Simulation summary

In3GaTe2Se2 (C2), -1.6% uniaxial strain along [001] by PBEsol -> average volume per atom 28 A^3/atom
trigonal CdZnS2 (#156), +1% biaxial strain in the (0001) plane by PET-MAD-S 1.6 (machine-learned potential) -> ΔE vs. the undeformed cell 1.452 meV per atom, mean in-plane stress (negative in compression) 1.030 GPa
rhombohedral C (#166), +2% biaxial strain in the (0001) plane, other dimensions held by rev-vdW-DF2 -> ΔE vs. the undeformed cell 25.27 meV per atom, mean in-plane stress (negative in compression) 22.16 GPa
monoclinic Hf4TiN5 (#12), +3% shear strain between [010] and [001] by SCAN -> density of electronic states g(E) within roughly 0.2 eV on either side of the Fermi level 0.342 states/eV per atom, ΔE vs. the undeformed cell 6.513 meV per atom, shear stress 6.205 GPa
rhombohedral Ta2Nb2WP5 (#166) by PET-OMat-S (machine-learned potential) -> bulk modulus B_0 163 GPa
tetragonal Ba2MnReSb4 (#119), -0.75% uniaxial strain along [110] by PBE -> average volume per atom 29 A^3/atom
MgO (Fm-3m), +3% uniaxial strain along [111] by PBEsol+D3(BJ) -> electron effective mass m* 0.33 m0
trigonal HgCd2STe2 (#156) by PBE (remark: without LO-TO splitting) -> highest Γ-point phonon frequency 244 1/cm
wurtzite AlN (P63mc), +2% uniaxial strain along [11-20] by revPBE+D3(BJ) -> average volume per atom 10 A^3/atom [lab value: unstrained AlN (P63mc): volume 10.43 Å³/atom (diffraction)]
orthorhombic CaZn3O4 (#42), I-4 order by r2SCAN -> unit-cell parameter a 6.777 Å, cell parameter along the b axis 6.781 Å, cell parameter along the c axis 9.090 Å, theoretical density 4.774 g cm⁻³, mean nearest-neighbour distance 2.010 Å
Hf9Zr (P-6m2) by r2SCAN -> density of electronic states g(E) within roughly 0.2 eV on either side of the Fermi level 0.630 states/eV per atom
CrCoSeTe, 2D sheet by revPBE (remark: doubtful: it includes the strain energy of another functional's geometry) -> heat of formation -0.2 eV atom⁻¹
orthorhombic BiPb2NbO6 (#25) by SevenNet-l3i5 (machine-learned potential) -> heat of formation -1.6 eV atom⁻¹
szomolnokite (H2FeSO5) by PBEsol (remark: not the ground state) -> net magnetization 0.4 Bohr magnetons per atom
tetragonal Li4AgI5 (#139) by PBE -> heat of formation -1.1 eV atom⁻¹
PtSSe (C2/m), +3% biaxial strain in the (010) plane by PBE+D3(BJ) -> longest S–X distance (X = first-shell neighbor) 2.421 Å, strain along the (010) plane normal -1.385 %
orthorhombic HfSiCSn (#25) by PBEsol -> computed bandgap 0.0 eV
tetragonal Hg2SeS (#115) by PET-MAD-S 1.6+D3(BJ) (machine-learned potential) -> C44 19.29 GPa, ν_VRH 0.392, polycrystalline longitudinal sound velocity 2.987 km/s, transverse wave speed c_T in a polycrystalline solid 1.261 km/s, Debye temperature (elastic) 140.7 K
hexagonal NbMoN2 (#187) by PBEsol -> average volume per atom 10 A^3/atom
tetragonal LaSc2S4I (#123) by LDA -> computed E_g^dir 0.428 eV
monoclinic SnC3O8 (#5) by PBE -> average volume per atom 10 A^3/atom
rhombohedral TiSi3O8 (#166), R3m order with 12% unlike pairs by PBEsol -> theoretical density 1.934 g cm⁻³, mean nearest-neighbour distance 1.649 Å, unit-cell parameter a 5.328 Å, cell parameter along the c axis 54.49 Å
monoclinic VPtS2Se2 (#6) by PBE+D3(BJ) -> net magnetization 0.2 Bohr magnetons per atom
trigonal Bi3Te2S (#164) by PBE+D3(BJ) -> average volume per atom 31 A^3/atom